Computed values

intermetallic Ir2Co3PtAl2 (Pmmm)
functional: PET-OMat-S (machine-learned potential)
G_Hill: 84.29 GPa
Hill Young's modulus EH: 220.4 GPa
ν_VRH: 0.307
polycrystalline longitudinal elastic wave velocity vl: 4.845 km/s
transverse wave speed cT in a polycrystalline solid: 2.555 km/s
ΘD (elastic): 361.5 K

intermetallic NiMo (Pm-3m)
functional: EAM (force field)
remark: doubtful: the cell is unstable against strain in DFT
bulk modulus B0: 186 GPa

potassium chloride KCl2 (C2/m)
functional: r²SCAN+D3(BJ)
G_Hill: 6.91 GPa
Hill Young's modulus EH: 18.05 GPa
ν_VRH: 0.306
polycrystalline longitudinal elastic wave velocity vl: 3.548 km/s
transverse wave speed cT in a polycrystalline solid: 1.877 km/s

intermetallic NdPd2Pb2 (I4/mmm)
functional: HSE06
remark: not the ground state; doubtful: the cell isn't fully relaxed
net magnetization: 0.81 μ_B/atom

intermetallic Ru6CuRhAl16 (C2/m), ε_biax = +3% in the (001) plane
functional: BEEF-vdW
calculated bandgap energy: 0.00 eV

intermetallic TiTa5NiPt (Pmm2)
functional: PBEsol
cell volume per atom: 16.2 Å³ per atom

Cd2Ge2As3P (C2)
functional: HSE06
calculated bandgap energy: 0.76 eV

C14H8AgP6O2 (P-1), under an applied pressure of 3 GPa
functional: rVV10
DOS near EF (about ±0.4 eV): 0.101 states/eV per atom

YAu2GaAl (P4/nmm), +0.8% biaxial strain in the (001) plane
functional: r2SCAN
calculated bandgap energy: 0.00 eV

HgPbTe2 (P-4m2)
functional: PBEsol
calculated bandgap energy: 0.00 eV

SnO2 (I-42d)
functional: HSE06
second-order elastic constant C33: 22.11 GPa
second-order elastic constant C44: 7.52 GPa
ν_VRH: 0.282
polycrystalline longitudinal elastic wave velocity vl: 2.755 km/s
transverse wave speed cT in a polycrystalline solid: 1.518 km/s
ΘD (elastic): 176.3 K
measured: SnO2 (P42/mnm): Poisson's ratio 0.29 (298 K), transverse speed of sound 3.75 km/s (polycrystal, ultrasonic); SnO2 (rutile, P42/mnm): longitudinal speed of sound 7.02 km/s, Debye temperature 563 K

bismuth telluride BiTe (P6_3/mmc)
functional: RPA@r²SCAN
relative energy (rocksalt phase = 0): 263.1 meV atom⁻¹

Mg3Cd3Se5Te (P3m1)
functional: PBEsol0
calculated minimum direct band gap: 1.918 eV

Si8Ge3C3Sn2 (Pm), at 1.5 GPa
functional: r2SCAN
DOS near EF (about ±0.4 eV): 0.098 states/eV per atom

intermetallic Ru4CoNi3 (Imm2), under an applied pressure of 5 GPa
functional: PBEsol
maximum first-shell bond length around ruthenium: 2.601 angstrom
volume strain εV: -1.671 %

strontium nitride SrN6 (Fddd)
functional: LDA
calculated bandgap energy: 3.57 eV

Sr2Ag2MnO2Se2 (I4/mmm)
functional: SOGGA11
DOS near EF (about ±0.2 eV): 0.180 states/eV per atom
spin polarization near EF: -35.26 %
highest spin moment of any atom: 4.123 Bohr magnetons

gallium aluminum oxide GaAlO3 (Cmc2_1)
functional: LDA
calculated minimum direct band gap: 3.109 eV
measured: GaAlO3 (alloy, R-3c): band gap 6.45 eV (film, XPS energy-loss onset)

Zn3STe2 (P3m1), -0.5% uniaxial deformation along [1-100]
functional: HSE06
a: 4.163 angstrom
cell length c: 20.57 angstrom
ρ_calc: 5.182 g/cm³
average nearest-neighbour interatomic distance: 2.498 angstrom
shortest S–X distance (X in the first shell): 2.346 angstrom
maximum first-shell bond length around sulfur: 2.493 angstrom

FrKAlAgCl6 (F-43m)
functional: TM
median photon energy of the optical transitions: 9.374 eV

intermetallic Sc3RuIr2Al3 (P-62m), ε = -3.6% along [0001], all other strain components zero
functional: r2SCAN
calculated bandgap energy: 0.00 eV

intermetallic Nb3MoRu2 (P4/mmm), -1.5% uniaxial deformation along [001]
functional: MS0
reflectance at 589 nm: 63.17 %
n(589 nm): 4.405
imaginary part of the refractive index at 589 nm: 4.316
n(193 nm): 0.996
imaginary part of the refractive index at 193 nm: 3.186

magnesium aluminum phosphide MgAl2P2 (P6_3/mmc)
functional: MACE-MPA-0 (machine-learned potential)
bulk modulus B0: 74 GPa

SbSeBr (P6_3mc)
functional: PBEsol+D3
calculated bandgap energy: 0.79 eV
measured: SbSeBr (SbSI type, Pnma): band gap 1.84 eV

intermetallic V3FeCo4 (I4/mmm), under an applied pressure of 2.5 GPa
functional: r2SCAN
remark: doubtful
net magnetization: 0.00 μ_B/atom

strontium calcium copper arsenide SrCaCu2As2 (P-3m1)
functional: PET-OMAD-S (machine-learned potential)
G_Hill: 43.90 GPa
Hill Young's modulus EH: 106.9 GPa
second-order elastic constant C11: 153.8 GPa
second-order elastic constant C12: 40.25 GPa
second-order elastic constant C13: 32.00 GPa
second-order elastic constant C33: 80.11 GPa

C8H4Cl2N2 (C2/c), at 4 GPa
functional: r²SCAN+D3(BJ)-ATM
reciprocal of the direction-averaged inverse hole effective mass: 1.308 m₀

EuRh2 (Fd-3m)
functional: PBEsol
DOS near EF (about ±0.2 eV): 2.594 states/eV per atom
spin polarization near EF: 76.36 %
highest spin moment of any atom: 6.634 Bohr magnetons

intermetallic Ba5Ga (P4/mmm)
functional: r2SCAN
bulk modulus B0: 11 GPa

silver tin chloride Ag2SnCl6 (R-3)
functional: PBEsol+D3(BJ)
calculated bandgap energy: 1.74 eV

CsCl-type RuAl
functional: r2SCAN
cell volume per atom: 13.3 Å³ per atom
measured: volume 13.39 Å³/atom (diffraction)

intermetallic WMg6 (Fm-3m)
functional: OFR2
cell volume per atom: 21.4 Å³ per atom